DFT results

G0W0 from HSE06 run on Ba2 H6 Mg1 in P-3m1 finished: lowest direct HSE06+G0W0 bandgap = 5.20 eV, G0W0 offset of the lowest direct gap above the band gap (HSE06 starting point) = 0.09 eV
G0W0 from HSE06 run on Fe1 H7 La1 in R3m, start: HSE06 finished: lowest direct HSE06+G0W0 bandgap = 3.64 eV, G0W0 offset of the lowest direct gap above the band gap (HSE06 starting point) = 0.31 eV
G0W0 from HSE06 run on Cs2 I6 Pb1 Sn1 in Fm-3m, start: HSE06 finished: lowest direct HSE06+G0W0 bandgap = 1.68 eV, G0W0 offset of the lowest direct gap above the band gap (HSE06 starting point) = 0.00 eV; vs experimental value: CsPb0.5Sn0.5I3 (alloy, Pnma): band gap 1.34 eV (film, optical absorption)
G0W0 from HSE06 run on InCl in Fm-3m, start: HSE06 finished: lowest direct HSE06+G0W0 bandgap = 2.84 eV, G0W0 offset of the lowest direct gap above the band gap (HSE06 starting point) = 0.00 eV
G0W0 from HSE06 run on Cs1 H7 in P2_13, start: HSE06 finished: lowest direct HSE06+G0W0 bandgap = 6.47 eV, G0W0 offset of the lowest direct gap above the band gap (HSE06 starting point) = 0.01 eV
G0W0 from HSE06 run on K1 N5 Ta2 Th1 in P4/mmm, start: HSE06 finished: lowest direct HSE06+G0W0 bandgap = 0.59 eV, G0W0 offset of the lowest direct gap above the band gap (HSE06 starting point) = 0.17 eV
G0W0 from HSE06 run on La1 Li3 Sb2 in P-3m1, start: HSE06 finished: lowest direct HSE06+G0W0 bandgap = 1.36 eV, G0W0 offset of the lowest direct gap above the band gap (HSE06 starting point) = 0.82 eV